{"formula": "Ti2Cu3", "sg": "P4/nmm", "xc": "PBEsol", "cell volume per atom [Å³/atom]": 13.3, "observed": "volume = 13.67 Å³/atom (diffraction)"}
{"formula": "BrCsI", "sg": "#12", "case": "C2/m ordering, 50% unlike pairs", "xc": "MACE-MPA-0 (machine-learned potential)", "cell volume per atom [Å³/atom]": 55.3}